Formula; Space group; Case; expt.; Method; Remark; Result
HfZrPtS6; P3m1; -; -; r²SCAN+D3(BJ); doubtful: it includes the strain energy of another functional's geometry; E_f -1.43 eV atom⁻¹
La2Ni2SnSiAs2; P4mm; -1% biaxial strain in the (001) plane; -; r2SCAN; -; calculated electronic band gap 0.00 eV
PuIn2; Fd-3m; -; -; PBEsol; -; lowest optical phonon frequency at Γ (imaginary shown as negative) 41.79 cm-1
Zr2NbMn2; Immm; -; -; PET-OMat-S (machine-learned potential); -; lowest optical phonon frequency at Γ (imaginary shown as negative) 85.92 cm-1
Ta2CN; P3m1; -; -; revTPSS; -; calculated electronic band gap 0.00 eV
PbIn2SnO6; R-3; -; -; HSE06; doubtful: it includes the strain energy of another functional's geometry; E_f -1.50 eV atom⁻¹
Hf3Au5; P4/mmm; -; -; PBEsol; -; V/N 18.1 Å³/atom
C8H6Se2; P21/c; -; -; HSE06+D3; -; "calculated direct band gap 3.341 eV; hole effective mass m_h* harmonically averaged over directions 2.955 m_0"
Lu2Pb2O7; Fd-3m; -; -; rSCAN; doubtful: it includes the strain energy of another functional's geometry; E_f -2.32 eV atom⁻¹
Ga4SiC4; P6_3mc; -; -; PBEsol; -; lowest optical phonon frequency at Γ (imaginary shown as negative) 51.43 cm-1
Ti3TaCd2C2; P3m1; -; -; GAM; -; density of electronic states g(E) within roughly 0.2 eV on either side of the Fermi level 0.642 states/eV per atom
Cr5Rh; P4/mmm; -; -; MS2; doubtful; total magnetic moment per atom 0.54 μB/atom
TaCo5; Cmmm; spins antiparallel between neighbouring (100) planes; -; PBEsol; -; total magnetic moment per atom 0.00 μB/atom
Cs2PbZn2S4; C2/m; +0.8% biaxial strain in the (001) plane; -; PBEsol; -; "hole effective mass m_h* harmonically averaged over directions 1.142 m_0; optical transition energy (median) 5.015 eV; strain energy 0.576 meV atom⁻¹; average in-plane stress (σ_xx + σ_yy)/2 (tensile > 0) 0.507 GPa"
YSc2InN; P4/mmm; -; -; mBEEF; -; V/N 19.4 Å³/atom
ordered ZnS0.75Se0.25; Amm2; -; -; HSE06; -; calculated electronic band gap 0.84 eV
SrPd2In; Pmma; -; -; r2SCAN; -; longest Pd–X distance (X = first-shell neighbor) 3.441 Å
Ni5In2; Cccm; -; -; PBEsol; -; V/N 13.1 Å³/atom
Rb3ReH6; Fm-3m; -; -; PBEsol; -; "density of electronic states g(E) within roughly 0.2 eV on either side of the Fermi level 0.626 states/eV per atom; electron spin polarization in an energy window around E_F -100 %; largest atomic spin magnetic moment 0.705 μ_B"
LaB4C4; P-6m2; -; -; SCAN; doubtful: it includes the strain energy of another functional's geometry; E_f -0.20 eV atom⁻¹
AcAuTeO6; P312; -; -; mBEEF; doubtful: the cells may be in different spin or electronic states, so their differences needn't come from the stated change; E_f -1.60 eV atom⁻¹
GdSH; P4/nmm; under 2 GPa; -; r²SCAN+SOC; -; "largest atomic spin magnetic moment 6.738 μ_B; magnitude of the largest atomic orbital magnetic moment 0.005 μ_B"
BaGa2B2O7; R32; -; BaGa2B2O7 (Cmcm): volume = 12.36 Å³/atom (diffraction); PBEsol; -; V/N 15.6 Å³/atom
CaWS4; P2/c; -; -; mBEEF; -; calculated electronic band gap 0.62 eV